Simulation summary

C5Si7 (space group Cm, monoclinic) by PET-OMat-S (machine-learned potential) (remark: without LO-TO splitting) -> highest Γ-point phonon frequency 1478 cm⁻¹
ZrTaMn (space group Imma, orthorhombic) by SevenNet-0 (machine-learned potential) (remark: doubtful: it relaxed to a cell whose proportions differ from the given one's by over 8%) -> mean atomic volume 17.2 Å³ per atom
CaSc2Ge2 (space group P4mm, tetragonal) by PET-OMAD-S (machine-learned potential) -> elastic modulus C44 2.30 GPa
MoSeTe, freestanding sheet by r2SCAN meta-GGA -> calculated E_g (direct) 1.529 eV
Pb2SbTaO6 (space group Pmm2, orthorhombic) by rev-vdW-DF2 -> mean atomic volume 16.3 Å³ per atom
Na2Mn2AsP (space group P4mm, tetragonal) by MACE-MPA-0 (machine-learned potential) (remark: not the ground state; without LO-TO splitting) -> highest Γ-point phonon frequency 308 cm⁻¹
Li2Au3F6 (space group C2/m) by SevenNet-0 (machine-learned potential) (remark: without LO-TO splitting) -> highest Γ-point phonon frequency 482 cm⁻¹
W2SSeTe2 (space group P3m1, trigonal) by rev-vdW-DF2 -> CBM effective mass 0.49 m0
PdCo3 (space group Pm-3m) by PET-OMat-S (machine-learned potential) -> heat of formation 0.06 eV atom⁻¹
Cd2STe (space group P3m1, trigonal), under biaxial strain of +1.5% in the (0001) plane by DFT (PBEsol) -> strain-induced change in total energy 2.899 meV/atom, half-trace of the in-plane stress tensor (compression negative) 1.156 GPa
GeSe (space group P63mc) by DFT (PBE) -> calculated E_gap 0.95 eV; vs experimental value: GeSe (Pnma): band gap = 1.08 eV (powder, optical reflectance)
ThO2 (space group Fm-3m), +1% biaxial strain in the (001) plane by PBEsol+D3(BJ)-ATM (remark: doubtful) -> CBM effective mass 1.43 m0